{"compound": "MgPSe3", "space_group": "R-3", "method": "HSEsol", "theoretical minimum vertical band gap [eV]": 3.000}
{"compound": "Sr2Ni4MgZn5", "space_group": "Cmmm", "method": "PET-OMat-S (machine-learned potential)", "mean atomic volume [Å3/atom]": 17.4}
{"compound": "Co3CuNbTa", "space_group": "R3m", "method": "revTPSS", "DOS within ~0.4 eV of EF [states/eV per atom]": 1.327}
{"compound": "GaSrZn", "space_group": "Imm2", "method": "PBEsol", "remark": "without LO-TO splitting", "highest-frequency Γ mode without LO–TO splitting [1/cm]": 174}
{"compound": "KNa2Au3P2", "space_group": "R-3m", "method": "SevenNet-0+D3(BJ) (machine-learned potential)", "K0 [GPa]": 36}
{"compound": "TiNbWAl", "space_group": "P4mm", "system": "(110) surface, 11.5 Å film", "method": "PBEsol", "DOS within ~0.2 eV of EF [states/eV per atom]": 0.775}
{"compound": "CoGeMn", "space_group": "P31m", "system": "neutral Ge vacancy (next to 3 Co and 6 Mn), 27-atom cell", "method": "PBEsol", "mean outward NN displacement Δr around the defect [Å]": -0.165, "greatest distance moved by any host atom [Å]": 0.357}
{"compound": "TaMo3S7Se", "space_group": "P3m1", "system": "P substituting for S (site 3 of 7), 1 in 28", "method": "LDA", "remark": "doubtful: it includes the strain energy of another functional's geometry", "substitutional energy [eV]": 2.39}
{"compound": "F3GaH3N", "space_group": "Aem2", "lab value": "volume 9.14 Å³/atom (diffraction)", "method": "r²SCAN", "mean atomic volume [Å3/atom]": 8.9}
{"compound": "rock-salt SbU", "system": "Hf-on-U substitution, 1 in 16", "method": "PBEsol", "a-axis lattice constant [Å]": 6.068, "mean dopant-site bond length (CN = 6) [Å]": 2.950, "relative change in mean atomic volume [%]": -1.146}
{"compound": "Ag2Ba2S2Se", "space_group": "C2/m", "system": "(001) face, 17.8 Å film", "method": "rev-vdW-DF2", "EA [eV]": 3.46}
{"compound": "Hg4MgS3Se2", "space_group": "F222", "method": "PBEsol", "theoretical band gap [eV]": 0.00}
{"compound": "Co2Fe2NiPt", "space_group": "P-3m1", "system": "(10-10) face, 14.0 Å film", "method": "HISS", "theoretical band gap [eV]": 0.00}
{"compound": "MgRhNiIn", "space_group": "F-43m", "system": "(110) surface, 8.8 Å film", "method": "r²SCAN+rVV10", "DOS within ~0.2 eV of EF [states/eV per atom]": 0.495}
{"compound": "LaPdSb2", "space_group": "P4/nmm", "system": "(100) face, 9.0 Å film", "method": "HSE06", "theoretical band gap [eV]": 0.00}
{"compound": "AlBaPdSi2", "space_group": "I-4m2", "method": "r²SCAN+rVV10", "remark": "doubtful: it includes the strain energy of another functional's geometry", "formation energy [eV atom⁻¹]": -0.57}